Calculated properties

Within DFT-PBE, DyCrB₂ (dysprosium chromium boride) (Imma) is found to have an a-axis length of 4.030 angstrom, a b lattice parameter of 5.220 angstrom and a cell parameter along the c axis of 10.14 angstrom. bridgmanite (MgSiO3) (Pnma) was studied in MACE-MPA-0+D3(BJ) (machine-learned potential), where its mean atomic volume equals 8.3 Å^3/atom. As measured, it has a volume of 8.13 Å³/atom (diffraction). Within DFT-PBEsol, La₂TiRuO₆ (lanthanum titanium ruthenium oxide) (P4/mmm) is found to have an electronic density of states near the Fermi level (within about 0.2 eV) of 0.296 states/eV per atom. Within PBE+D3(BJ), Sb2Te3 (R-3m) (+4.5% uniaxial strain along [11-20], other dimensions held) is found to have an energy relative to the unstrained structure of 14.67 meV atom⁻¹ and a stress along the uniaxial loading direction (positive for tension) of 3.202 GPa. Within DFT (LDA), corundum V₂O₃ (R-3c) is found to have a magnetic moment per atom of 0.39 Bohr magnetons per atom. Within DFT (LDA), the Au-Ag-Sn compound Au₃Ag₃Sn₂ (Amm2) is found to have a mean atomic volume of 17.8 Å^3/atom. calcite-type ScBO₃ ((11-20) in-plane biaxial strain of -1%) was studied in DFT-PBE, where its a-axis length equals 4.774 angstrom, its cell parameter along the c axis equals 15.32 angstrom, its calculated density equals 3.391 g/cm³, its average distance from each atom to its closest neighbor equals 1.534 angstrom, its min. B–1NN distance equals 1.386 angstrom and its distance from boron to the furthest atom in its first coordination sphere equals 1.388 angstrom. Experiment gives unstrained ScBO3 (calcite type, R-3c) a density of 3.45 g/cm³. Experiment gives unstrained ScBO3 (calcite, R-3c) a = 4.748, c = 15.262 Å. A sheet of WSSe (+1% biaxial strain in its plane) was studied in DFT-PBEsol (remark: doubtful), where its E_vac − E_CBM equals 4.13 eV. the Rb-Au compound RbAu (Pm-3m) ((001) in-plane biaxial strain of +0.75%) was studied in DFT-PBE (remark: without LO-TO splitting), where its highest-frequency Γ mode without LO–TO splitting equals 59 cm-1. wurtzite SiC (-1.5% strain along [0001], no Poisson relaxation) was studied in DFT-r2SCAN (remark: without LO-TO splitting), where its highest-frequency Γ mode without LO–TO splitting equals 873 cm-1. As measured, unstrained SiC (3C (zinc blende), F-43m) has a highest zone-centre phonon of 797.5 cm⁻¹ (292 K, FTIR reflectance). Within optB88-vdW, Sn₃AlN (tin aluminum nitride) (Pm-3m) (remark: doubtful: it includes the strain energy of another functional's geometry) is found to have a formation energy from the elements of 0.47 eV per atom. Within DFT-r2SCAN, Mg₃Y₂Sb₄ (magnesium yttrium antimonide) (P-43m) is found to have a direction-averaged hole mass mh (harmonic mean) of 0.402 mₑ. Hg₂Zn₃S₄Se (R3m) was studied in PET-OMAD-S (machine-learned potential), where its G_VRH equals 23.36 GPa, its aggregate Young's modulus Y (VRH) equals 62.54 GPa, its elastic stiffness constant C11 equals 97.64 GPa, its elastic stiffness constant C12 equals 45.51 GPa, its elastic stiffness constant C13 equals 44.28 GPa and its elastic stiffness constant C33 equals 120.2 GPa. Hf₄SO₇ (P1) ([010] axis strained uniaxially by -2%) was studied in DFT (LDA) (remark: doubtful), where its CBM effective mass equals 0.97 mₑ. Within PET-OMat-S (machine-learned potential), L10 NiFe (P4/mmm) (+3% biaxial strain in the (110) plane, other dimensions held) is found to have an energy relative to the unstrained structure of 22.57 meV atom⁻¹ and an average in-plane stress (σxx + σyy)/2 (tensile > 0) of 10.16 GPa. Within DFT (LDA), TaNbS₂Se₂ (P-6m2) is found to have an electronic density of states near the Fermi level (within about 0.2 eV) of 0.868 states/eV per atom.